MS0 run on Cs2ScI5 (space group P4/mmm, tetragonal) finished: volume per atom = 52.0 Å³/atom
r2SCAN+D3(BJ) run on CdI2-type SiS2, +2.25% shear deformation between [0001] and [11-20] (remark: doubtful) finished: conduction-band effective mass = 0.38 m_e
r2SCAN+SOC run on D019 Fe3Ge (space group P63/mmc), +2.4% uniaxial strain along [0001] finished: average DOS within approximately ±0.2 eV of the Fermi level = 0.537 states/eV per atom, highest spin moment of any atom = 2.531 μB, maximum magnitude of the site-projected orbital moment = 0.051 μB; vs lab value: unstrained Fe3Ge (hexagonal kagome, Mn3Sn type, P63/mmc): ordered moment = 2 μB (for Fe)
DFT (PBEsol) run on PdHg2Zn2 (space group R-3m, rhombohedral) finished: volume per atom = 16.7 Å³/atom
DFT (PBEsol) run on Cd4Hg2SeTe5 (space group Cm) finished: heat of formation = -0.31 eV/atom
DFT (PBEsol) run on Rb2KCu3P2 (space group R-3m, rhombohedral) finished: heat of formation = -0.27 eV/atom
MVS run on PtS2 (space group P63mc, hexagonal), fixed PbS2 cell finished: harmonic mean of the directional hole effective masses = 1.040 m_e
r2SCAN+SOC run on LuScNb2Si2 (space group P21/m, monoclinic) finished: average DOS within approximately ±0.4 eV of the Fermi level = 0.677 states/eV per atom
HSE06+D3(BJ) run on C22H14N2O2S (space group C2/c, monoclinic), biaxially strained by +1.6% in the (100) plane, cell otherwise fixed finished: computed minimum direct energy gap = 2.480 eV
DFT (r2SCAN) run on NaScAg2Cl6 (space group R3, rhombohedral), external pressure of 6 GPa finished: volume per atom = 20.9 Å³/atom
DFT (PBEsol) run on Sc4Ir3 (space group R-3m, rhombohedral) finished: bulk modulus B0 = 139 GPa
DFT (PBEsol) run on Sc2SbS (space group R-3m) finished: average DOS within approximately ±0.2 eV of the Fermi level = 0.471 states/eV per atom, average Fermi velocity = 4.754 10⁵ m/s
SevenNet-0 (machine-learned potential) run on Fe2Co2Al3Si (space group P4/mmm, tetragonal), under uniaxial strain of +2% in the [001] direction, other dimensions fixed finished: E_strained − E_unstrained = 3.830 meV/atom, applied uniaxial stress (σ > 0 for tension) = 5.249 GPa
OFR2 run on KTlCdSnTe4 (space group I222) finished: harmonic mean of the directional hole effective masses = 0.665 m_e
DFT (LDA) run on ordered Sn0.25Ge0.75S0.25Te0.25Se0.5 (space group Amm2, orthorhombic) (remark: doubtful: the cells may differ in a second way, such as a distortion that only some of them made, so their differences needn't come from the stated change) finished: computed bandgap = 0.00 eV
HSE06+D3 run on PdS2Br6 (space group P-1, triclinic), fixed PdSe2Br6 cell finished: computed bandgap = 2.64 eV
vdW-DF2 run on Ni5Cu7 (space group P3m1, trigonal), (0001) in-plane biaxial strain of +2.4% finished: average DOS within approximately ±0.4 eV of the Fermi level = 0.962 states/eV per atom, spin polarization near the Fermi level = -30.07 %, highest spin moment of any atom = 0.418 μB
DFT (PBEsol) run on Al7PAs6 (space group R3m) finished: heat of formation = -0.45 eV/atom
DD-PBE0 run on C3H7PO2 (space group P-1), at 4 GPa finished: computed bandgap = 6.64 eV
DFT (LDA) run on Rb2N2F (space group C2/m, monoclinic) finished: volume per atom = 19.3 Å³/atom
DFT (LDA) run on CrPt2 (space group Cm, monoclinic) finished: computed bandgap = 0.00 eV
SevenNet-0 (machine-learned potential) run on Mn5ZnGa4 (space group P4/mmm) finished: Voigt–Reuss–Hill shear modulus = 39.09 GPa, VRH-averaged elastic modulus E = 103.8 GPa, elastic constant C11 = 150.6 GPa, elastic constant C12 = 62.87 GPa, elastic constant C13 = 86.16 GPa, elastic constant C33 = 135.2 GPa
DFT (LDA) run on Fe2ZnSi (space group P4/mmm, tetragonal), uniaxial strain ε = +4.5% along [001] finished: magnetization M = 0.34 μB/atom
TM run on SrSiS3 (space group Pm-3m, cubic) finished: heat of formation = -1.06 eV/atom
DFT (LDA) run on Ba3Pb5O8 (space group I4mm, tetragonal) (remark: doubtful: it relaxed to a cell whose proportions differ from the given one's by over 8%) finished: volume per atom = 18.7 Å³/atom
DFT (LDA) run on AlP2N3 (space group P-3m1, trigonal) finished: heat of formation = -0.17 eV/atom
hybrid DFT (HSE06) run on SrCd2YTe4 (space group P2/m, monoclinic) finished: bulk modulus B0 = 37 GPa
HSE06+D3(BJ) run on AsFCl2 (space group Cm, monoclinic), external pressure of 2 GPa finished: computed bandgap = 4.17 eV
MACE-MPA-0 (machine-learned potential) run on Mn5Hg (space group Cmmm) (remark: without LO-TO splitting) finished: top zone-centre optical mode = 236 cm-1
DFT (PBEsol) run on CaRhSe3 (space group Cmcm, orthorhombic), (001) in-plane biaxial strain of +2% finished: average DOS within approximately ±0.2 eV of the Fermi level = 0.528 states/eV per atom, E_strained − E_unstrained = 6.084 meV/atom, ⟨σ∥⟩ (tension positive) = 2.330 GPa
TASK run on ordered W0.5Mo0.5AsBr (space group P3m1, trigonal), (0001) in-plane biaxial strain of +1% finished: conduction-band effective mass = 0.63 m_e
DFT (r2SCAN) run on GaAl4P5 (space group I-4m2) (remark: doubtful) finished: conduction-band effective mass = 0.33 m_e